Computed values

DFT-r2SCAN run on ordered In0.5Ga0.5Sb [#10], with the lattice vectors of InAuSb2 (remark: doubtful) finished: Fermi velocity averaged over the Fermi surface = 8.777 10⁵ m/s
DFT-HSE06 run on LaZnSi [P63/mmc] finished: V/N = 22.6 Å³/atom
r2SCAN0 run on ordered Mg0.2Cd0.8S0.4Se0.6 [#44] finished: calculated minimum vertical band gap = 2.913 eV
PET-OMat-S (machine-learned potential) run on Nb2W2MoC5 [#156] finished: ΔEf = -0.18 eV per atom
HISS run on Sr2Ca2Zn2Bi3As [Cm] finished: V/N = 29.8 Å³/atom
vdW-DF3-opt1 run on zincblende ZnS [#216], (110) biaxial strain, ε∥ = +1.6%, ε⊥ = 0 finished: strain energy = 5.375 meV per atom, mean in-plane stress σ∥ (positive = tensile) = 2.721 GPa
HSE12 run on CuMoO4-III, -1.5% biaxial strain parallel to (010) (remark: not the ground state) finished: V/N = 11.1 Å³/atom; vs measured: unstrained CuMoO4 (P-1): volume = 11.13 Å³/atom (diffraction)
DFT-PBEsol run on Ba2SrIn2 [#164] finished: lowest zone-centre optic mode frequency (negative when imaginary) = 53.33 cm-1
MS1 run on ScCo2Sn [#225] finished: calculated bandgap = 0.00 eV
DFT-HSE06 run on ordered Sn0.125Si0.875 [#146], +4.5% biaxial strain parallel to (0001) finished: V/N = 20.7 Å³/atom
DFT-PBEsol run on Y4AuZn2Al [#166] finished: elastic stiffness constant C33 = 141.2 GPa, elastic stiffness constant C44 = 31.96 GPa, Poisson's ratio (Voigt–Reuss–Hill average) = 0.294, polycrystalline longitudinal elastic wave velocity vl = 4.282 km s⁻¹, isotropic aggregate VS = 2.314 km s⁻¹, Debye temperature ΘD from the average sound velocity = 273.5 K
MACE-MPA-0 (machine-learned potential) run on CsGaSe2 [#15] finished: polycrystalline shear modulus in the Voigt-Reuss-Hill approximation = 5.56 GPa, aggregate Young's modulus Y (VRH) = 14.57 GPa, Poisson's ratio (Voigt–Reuss–Hill average) = 0.310, polycrystalline longitudinal elastic wave velocity vl = 2.225 km s⁻¹, isotropic aggregate VS = 1.168 km s⁻¹, Debye temperature ΘD from the average sound velocity = 117.0 K
PET-MAD-S 1.6 (machine-learned potential) run on KTl3F4 [#6] finished: ΔEf = -2.16 eV per atom
PBEsol+D3(BJ) run on ordered CdS0.75Te0.25 [#8], [100] axis strained uniaxially by -1.5% finished: strain energy = 0.792 meV per atom, tension-positive uniaxial stress = -0.561 GPa
PET-OMAD-S (machine-learned potential) run on Sn5Si7 [#156] finished: V/N = 25.6 Å³/atom
DFT-HSE06 run on Sn3SiGe4 [Cm] finished: V/N = 27.0 Å³/atom
PET-OMAD-S (machine-learned potential) run on ZrSiC2 [#31] finished: bulk modulus B0 = 201 GPa
optB88-vdW run on Cu2SiO3 [#36], -0.8% biaxial strain parallel to (100) finished: calculated minimum vertical band gap = 1.238 eV
DFT-HSE06 run on AuGeTe4 [#12], -1.2% biaxial strain parallel to (010) finished: density of states N(E) averaged over approximately EF ± 0.2 eV = 0.370 states/eV per atom, strain energy = 1.693 meV per atom, mean in-plane stress σ∥ (positive = tensile) = -0.748 GPa
HISS run on SrCaSnO4 [#26] finished: conduction-band effective mass = 0.39 m₀
OFR2 run on Cd2Pb3S3Se2 [Imm2], on the lattice of Cd2Hg3S3Se2 finished: calculated minimum vertical band gap = 0.535 eV
DFT (LDA) run on Zn2GaPN4 [#82] finished: lowest zone-centre optic mode frequency (negative when imaginary) = 172.5 cm-1
BLYP run on wurtzite GaP [P63mc], +1.5% biaxial strain in the (11-20) plane (remark: without LO-TO splitting) finished: top zone-centre optical mode = 323 cm-1; vs measured: unstrained GaP (F-43m): highest zone-centre phonon = 364.8 cm⁻¹ (far-infrared ellipsometry)
DFT-HSE06 run on SrAg2Ga [R-3m], -0.8% uniaxial strain along [1-100] (remark: without LO-TO splitting) finished: top zone-centre optical mode = 171 cm-1